{"compound": "scheelite-type WBaO4", "system": "-2% (001) biaxial strain", "method": "PBEsol", "atomic volume [Å³ per atom]": 16}
{"compound": "ordered Ge0.5Si1.5C3", "space_group": "Cm", "system": "pressure: 10 GPa", "method": "HSE06", "atomic volume [Å³ per atom]": 9}
{"compound": "AlAgZr2", "space_group": "P4/mmm", "method": "AM05", "atomic volume [Å³ per atom]": 19}
{"compound": "ordered Mg0.5Zn0.5La2", "space_group": "P4/mmm", "method": "PBEsol", "atomic volume [Å³ per atom]": 29}
{"compound": "NaBrF2", "space_group": "P63/mmc", "system": "at 12 GPa", "method": "HSE06", "atomic volume [Å³ per atom]": 14}
{"compound": "ordered ZnSi0.5Ge0.5Sb2", "space_group": "I-4", "method": "rev-vdW-DF2", "atomic volume [Å³ per atom]": 29}
{"compound": "Si", "space_group": "Ia-3", "method": "SG4", "atomic volume [Å³ per atom]": 18, "observed": "volume 18.26 Å³/atom (diffraction)"}
{"compound": "YSc2GaN4", "space_group": "Pmm2", "method": "HSE06", "atomic volume [Å³ per atom]": 14}